Simulation summary

Within DFT (r2SCAN), HoFeC2 (No. 9) (remark: 4f moments left out) is found to have a magnetic moment of 0.0 μB/atom.
Within DFT (r2SCAN), CaTc(BO3)2 (No. 148) is found to have an average volume per atom of 11 Å^3/atom.
Within r²SCAN+U, the (120) surface of CuNi9O10 (No. 2) is found to have a surface energy per unit area of 1.0 J/m2.
BaGa2MoS6 (P1) was studied in DFT (r2SCAN), where its density ρ equals 3.70 g/cm³, its decomposition energy (negative if stable) equals 53 meV per atom and its E_coh equals 4.33 eV/atom.
Within r²SCAN+rVV10, Sn3Bi2 (No. 15) is found to have a density ρ of 7.11 g/cm³, a decomposition energy (negative if stable) of 48 meV per atom, an E_coh of 3.05 eV/atom and an electronic DOS g(EF) of 0.03 per eV per atom.
CsVS2 (No. 98) was studied in r²SCAN+rVV10, where its density ρ equals 3.20 g/cm³, its decomposition energy (negative if stable) equals 330 meV per atom and its E_coh equals 4.04 eV/atom.
Within DFT (r2SCAN), W4B (No. 59) is found to have a ΔEf of -0.1 eV/atom.
Within DFT (r2SCAN), YIn4N5 (Cmc21) is found to have a density ρ of 6.39 g/cm³, a decomposition energy (negative if stable) of 53 meV per atom and an E_coh of 4.18 eV/atom.
Sc2Rh3In (P-3m1) was studied in PBEsol+DMFT at 600 K with a fixed double counting, paramagnetic, where its gap in the paramagnetic DMFT spectral function equals 0.0 eV, its DMFT mass enhancement equals 1.06, its γ_DMFT per f.u. equals 2.9 mJ/(mol K²), its largest single-axis instantaneous local moment from dynamical mean-field theory equals 1.18 μB and its largest long-lived local moment along one axis in paramagnetic DMFT equals 0.04 μB.
Within r²SCAN+U, KFeF4 (Pnma) is found to have an average volume per atom of 15 Å^3/atom. Experimentally, KFeF4 (Pmn21) has a volume of 15.11 Å³/atom (diffraction).
Within DFT (r2SCAN), TiVFe2Ru4 (P4/mmm) is found to have a spin-spiral stabilization energy relative to the most stable collinear configuration of 0.0 meV per magnetic atom, a spin-spiral twist rate q of 0 ° per nm and an angular deviation δθ from collinearity for the nearest twisted spin pair in the magnetic spiral of 0.00 degrees.
Cs3Mn3InAsF9 (No. 121) was studied in hybrid DFT (HSE06), where its calculated energy band gap equals 1.8 eV.